Calculated properties

Formula & Space group & Case & Method & Formation energy [eV per atom] & measured \\
\hline
monoclinic Ba2GeSi3O10 & P2_1 & - & r²SCAN+rVV10 & -2.97 & - \\
monoclinic CaSiO3 (monocalcium silicate) & P2_1/c & - & DFT (r2SCAN) & -3.25 & CaSiO3 (wollastonite, P-1): formation enthalpy = -3.379 eV/atom (298 K, derived from reaction equilibria, phase equilibrium experiments) \\
rhombohedral ErRh3Ge7 & R-3c & - & DFT (r2SCAN) & -0.51 & - \\
hexagonal Hf6RuSb2 & P-62m & - & DFT (r2SCAN) & -0.55 & - \\
Zr2TcFe3 & P63/mmc & - & DFT (r2SCAN) & -0.22 & - \\
orthorhombic In3PTe3 & Pmn2_1 & - & DFT (r2SCAN) & -0.41 & - \\
triclinic Mg8Hg3ZnSe12 & P1 & - & HSEsol & -1.08 & - \\
rhombohedral RbMo6Se7 & R-3 & - & DFT (r2SCAN) & -0.74 & - \\
triclinic Ag8Cd3Zn12Ga8SnS32 & P1 & - & HSEsol & -0.75 & - \\
tetragonal Ir4Zn3Si & I4/mmm & - & DFT (r2SCAN) & -0.40 & - \\
monoclinic Ni3Sn4 & C2/m & - & DFT (r2SCAN) & -0.17 & formation enthalpy = -168 kJ/mol \\
Rb2ZrO(P2O7) & Pnma & - & DFT (r2SCAN) & -2.69 & - \\
monoclinic Ba7Mg(O2)8 & Cm & NM calculation & PBE0 & -1.82 & - \\
tetragonal KCuZnTe2 & I-4m2 & - & DFT (r2SCAN) & -0.63 & - \\
tetragonal Lu16V15SbO64 & I-4m2 & - & DFT (r2SCAN) & -3.19 & - \\
hexagonal Er2PdSi3 & P6/mmm & - & DFT (r2SCAN) & -0.95 & - \\